Computed values

Task: estimate the PBE0@PBE result for GaAlPAs (Pmm2) (-1.6% uniaxial strain along [010]).
Answer: calculated band gap 2.38 eV

Task: estimate the HSE06@PBE result for InGaAl₂O₆ (Cm) (+4.5% biaxial strain parallel to (100), zero out-of-plane strain).
Answer: calculated band gap 3.84 eV

Q: What does GW (G₀W₀@LDA) give for rock-salt KCl (Fm-3m)?
A: The calculated band gap is 8.00 eV.
In the lab, it shows a band gap of 8.4 eV (rocksalt).

Task: estimate the DFT-r2SCAN result for Sc4In3YN8 (Pm) (+1.6% biaxial strain in the (001) plane).
Answer: calculated band gap 1.41 eV

Q: What does DFT-PBE give for La₄CuGaO₈ (C2/m)?
A: The calculated band gap is 0.52 eV.

Q: What does GLLB-SC give for HgZn₃S₄ (P3m1)?
A: The calculated band gap is 1.79 eV.

Task: estimate the HSE06@PBE result for PbHfO3 (Pnma).
Answer: calculated band gap 3.73 eV
As measured, PbHfO3 (perovskite, Pbam) has a band gap of 3.4 eV (optical measurement).

Q: What does DFT-PBEsol give for KCd₄P₃ (R3̄m) ((0001) biaxial strain, ε = -3%) (remark: doubtful: the gap is so narrow that the bands may be crossed or inverted)?
A: The calculated band gap is 0.02 eV.

Task: estimate the HSE06@PBE result for InGa₃P₃As (Cm) ((001) biaxial strain, ε = -2%).
Answer: calculated band gap 1.76 eV

Q: What does HSE06@PBE give for GeO₂ (I4̄m2) ((100) biaxial strain, ε = -1%)?
A: The calculated band gap is 5.22 eV.
Experimentally, unstrained GeO2 (rutile, P42/mnm) has a band gap of 4.6 eV (single crystal, spectroscopic ellipsometry).

Task: estimate the DFT (LDA) result for TiSn₃S₈ (R3̄m) (ε_[11̄00] = +1%, uniaxial).
Answer: calculated band gap 0.38 eV

Task: estimate the DFT-HSE06 result for NaAlSTe (Pmm2).
Answer: calculated band gap 1.01 eV

Q: What does PW91 give for hexagonal diamond Si (P6₃/mmc) (ε_[11̄00] = +1%, uniaxial)?
A: The calculated band gap is 0.37 eV.
In the lab, unstrained Si (4-layer polytype, P63/mmc) shows a band gap of 1.2 eV (optical transmission).

Q: What does DFT-PBEsol give for CrReS₆ (P4/m) (under 5 GPa)?
A: The calculated band gap is 0.00 eV.

Task: estimate the PW91 result for graphite (C) (P6₃/mmc) (-2.4% biaxial strain parallel to (0001), zero out-of-plane strain).
Answer: calculated band gap 0.00 eV
Measurements on unstrained C (graphite, P63/mmc) find a band gap of 0.0 eV (0 K).

Task: estimate the DFT-r2SCAN result for KPb₂PBr₂ (P6̄m2) (under 2 GPa).
Answer: calculated band gap 0.19 eV